Calculated properties

According to r2SCAN meta-GGA, CSi5 (space group P3m1) has a volume per atom of 17 Å³/atom.
At the DFT (PBE) level, SnAg2Au3 (space group C2/m) shows a volume per atom of 19 Å³/atom.
According to SevenNet-0 (machine-learned potential), NbTaO4 (space group Cmmm) (at 2 GPa) has a volume per atom of 12 Å³/atom.
At the DFT (PBEsol) level, vacancy-ordered double perovskite potassium hexabromoosmate shows a volume per atom of 30 Å³/atom. Measurements on it find a volume of 30.35 Å³/atom (diffraction).
At the MACE-MPA-0 (machine-learned potential) level, ZrNi5 (space group F-43m) shows a volume per atom of 13 Å³/atom.
According to PET-OMAD-S (machine-learned potential), Cd3S2Se (space group P3m1) (-0.75% biaxial strain in the (0001) plane) has a volume per atom of 26 Å³/atom.
At the DFT (PBEsol) level, InCu4 (space group P-6m2) shows a volume per atom of 14 Å³/atom.
At the DFT (PBEsol) level, Co5IrW2 (space group Amm2) shows a volume per atom of 12 Å³/atom.
At the PBE+D3(BJ) level, InGaS2 (space group P-6m2) shows a volume per atom of 24 Å³/atom.
At the DFT (PBEsol) level, Pt8Ge3Si5 (space group Cm) shows a volume per atom of 15 Å³/atom.
According to PET-OMAD-S (machine-learned potential), Sr2AlNbO6 (space group P4/mmm) (+0.75% uniaxial strain along [100]) has a volume per atom of 12 Å³/atom.
At the SevenNet-l3i5 (machine-learned potential) level, C15 HfZn2 (space group Fd-3m) shows a volume per atom of 17 Å³/atom. Experimentally, it has a volume of 16.34 Å³/atom (diffraction).
At the MEAM (force field) level, Ni3Pt (space group C2/m) (+1% uniaxial strain along [010]) shows a volume per atom of 12 Å³/atom.
At the DFT (PBE) level, MnGe3Te4 (space group Cmmm) shows a volume per atom of 26 Å³/atom.
According to r2SCAN meta-GGA, Pd2AuHg (space group Fm-3m) has a volume per atom of 17 Å³/atom.
According to DFT (PBE), C15 HfW2 (space group Fd-3m) (+2% uniaxial strain along [111]) has a volume per atom of 19 Å³/atom. In experiments on unstrained HfW2 (Fd-3m), the volume is 18.16 Å³/atom (diffraction).
At the PBE+D3(BJ) level, BiSbSeTe2 (space group R3m) (+0.75% biaxial strain in the (0001) plane) shows a volume per atom of 31 Å³/atom.
According to DFT (PBE), GeSi5C5Sn (space group P3) has a volume per atom of 13 Å³/atom.
At the PET-MAD-S 1.6 (machine-learned potential) level, ordered Hf0.75Zr0.25O2 (space group P-4m2) (+0.8% biaxial strain in the (100) plane) shows a volume per atom of 11 Å³/atom.
According to DFT (PBE), ScGa2AlO6 (space group Cm) has a volume per atom of 11 Å³/atom.
At the DFT-LDA level, IrSrBa2O6 (space group Fm-3m) (remark: not the ground state; doubtful) shows a volume per atom of 15 Å³/atom. In the lab, IrSrBa2O6 (R-3m) shows a volume of 15.63 Å³/atom (298 K, diffraction).
According to DFT (PBE), AlGaNP (space group Pmm2) (+1% biaxial strain in the (001) plane) has a volume per atom of 16 Å³/atom.
At the DFT (PBE) level, Ta2NbV2C5 (space group Immm) (+1.2% uniaxial strain along [010]) shows a volume per atom of 11 Å³/atom.
According to MACE-MPA-0 (machine-learned potential), Ge2PbC3 (space group P3m1) (-1.5% uniaxial strain along [0001]) (remark: doubtful: it relaxed to a cell whose proportions differ from the given one's by over 8%) has a volume per atom of 15 Å³/atom.
According to PW91, Al2GaAsSb2 (space group Pm) has a volume per atom of 28 Å³/atom.
At the AM05 level, LaKNBr (space group R3m) (+0.8% biaxial strain in the (11-20) plane) shows a volume per atom of 26 Å³/atom.
According to SCAN, tantalum phosphide (TaP) (space group P-6m2) has a volume per atom of 16 Å³/atom.
According to DFT (PBEsol), NiIrCo (space group P3m1) (remark: doubtful) has a volume per atom of 12 Å³/atom.
At the DFT (PBEsol) level, Ga5YN6 (space group Cm) shows a volume per atom of 12 Å³/atom.
At the DFT (PBEsol) level, WLi3F6 (space group Fm-3m) shows a volume per atom of 12 Å³/atom.
At the DFT (PBEsol) level, SnZr3 (space group Fm-3m) shows a volume per atom of 21 Å³/atom. Experimentally, SnZr3 (Pm-3n) has a volume of 22.31 Å³/atom (diffraction).
At the DFT (PBEsol) level, magnesium silicon nitride (MgSiN2) (space group R-3m) shows a volume per atom of 8 Å³/atom.